DFT results

formula  space group  system  theory  remark  result  experimental value
CdSb-type ZnAs  -  -  HSE  -  calculated Eg (direct) 1.40 eV  -
tetragonal B2 Hf3 Ir5  P4/mbm  -  GGA-PBE  -  heat of formation -0.8 eV per atom  -
cubic Ir2 Mg1 V1  Fm-3m  -  GGA-PBE  -  V/N 14 Å³ per atom  -
monoclinic Cr2 F5  C2/c  -  r²SCAN  -  maximum local magnetic moment 3.03 Bohr magnetons; magnetization 0.00 T; lowest energy among non-FM spin configurations, referenced to FM -12 meV per magnetic atom  ordered moment 2.66 μB (for Cr, 2 K, neutron powder diffraction)
LiVIr2  Fm-3m  -  r²SCAN  -  calculated energy band gap 0.0 eV  -
orthorhombic Ag1 Cs1 Se3 Zr1  Cmcm  -  GGA-PBE  -  V/N 29 Å³ per atom  -
monoclinic Br7 P1 S1  C2/m  -  r²SCAN+D4  -  magnetic moment 0.0 μB/atom  -
tetragonal Fe1 Na3 O4  I-42m  -  r²SCAN+U  -  maximum local magnetic moment 2.40 Bohr magnetons; magnetization 0.00 T; lowest energy among non-FM spin configurations, referenced to FM -1.9 meV per magnetic atom  -
monoclinic Nb1 P2 S6 V1  C2  -  r²SCAN  -  ρ 3.20 g/cc; E_compound − E_competing phases 118 meV/atom; atomisation energy per atom 4.25 eV per atom  -
cubic Al2 U1  Fd-3m  -  r²SCAN  -  ρ 8.20 g/cc; E_compound − E_competing phases 9 meV/atom; atomisation energy per atom 4.49 eV per atom; density of states at the Fermi level 0.87 per eV per atom  density 8.14 g/cm³ (face-centered cubic)
monoclinic Mo2 O4 Sr1  P2_1/m  -  r²SCAN  -  ρ 6.51 g/cc; E_compound − E_competing phases 207 meV/atom; atomisation energy per atom 5.66 eV per atom; density of states at the Fermi level 0.30 per eV per atom  -
tetragonal Al1 Hf5 Sn2  I4/mcm  -  r²SCAN  -  magnetic moment 0.0 μB/atom  -
RbAgHfTe3  Cmcm  -  r²SCAN+rVV10  -  heat of formation -0.9 eV per atom  -
orthorhombic Cd1 Pb1 Te4 Tl2  I222  -  r²SCAN+rVV10  -  heat of formation -0.3 eV per atom  -
cubic O12 Si3 Sr3 Tb2  Ia-3d  -  HSE  4f levels left out  calculated energy band gap 5.0 eV  -
cubic Ir1 Li1 Sn2  Fm-3m  -  GGA-PBE  -  heat of formation -0.3 eV per atom  -
KBiF6  Fm-3m  -  r²SCAN  -  magnetic moment 0.0 μB/atom  -
orthorhombic H1 Ni1 O2  Cmc2_1  -  r²SCAN  -  heat of formation -1.0 eV per atom  H1 Ni1 O2 (phase not stated): formation enthalpy -391.2 kJ/mol, or -1.014 eV/atom (298 K)
monoclinic Al1 Bi1 O3  Cm  -  r²SCAN  -  magnetic moment 0.0 μB/atom  -
monoclinic O5 Ti1 V2  C2/c  -  r²SCAN  -  magnetic moment 0.5 μB/atom  -
tetragonal BiOCl  -  temperature: 300  Boltzmann equation in PET-MAD, on a structure that the potential relaxed and DFT didn't  -  mean LTC at 300 K (phonon Boltzmann equation, machine-learned force field) 2.85 W m-1 K-1; highest principal lattice thermal conductivity at 300 K from the Peierls–Boltzmann equation with a machine-learned force field 3.91 W m-1 K-1; lattice contribution to the thermal conductivity at 300 K, minimized over direction (Boltzmann equation, ML interatomic potential) 0.72 W m-1 K-1; ratio of κL along the most conductive direction to that along the least conductive at 300 K (Boltzmann transport, ML interatomic potential) 5.42; isotopically pure mean κL at 300 K (MLIP, BTE) 2.87 W m-1 K-1; average fractional linewidth Γ/ω at T = 300 K from the phonon BTE with an ML potential 4.4 %  thermal conductivity 1.2 W/(m K) (polycrystal, in the basal plane, 295 K)
CuPt-ordered In2SbAs  -  -  r²SCAN  -  shear modulus G 25 GPa; E-modulus 63 GPa  -
cubic Ca1 Cs2 F6 Mo1  Fm-3m  -  HSE  -  calculated energy band gap 2.2 eV  -
cubic Ca1 Cu1 P1  F-43m  -  r²SCAN  -  ρ 3.73 g/cc; E_compound − E_competing phases 349 meV/atom; atomisation energy per atom 3.77 eV per atom  -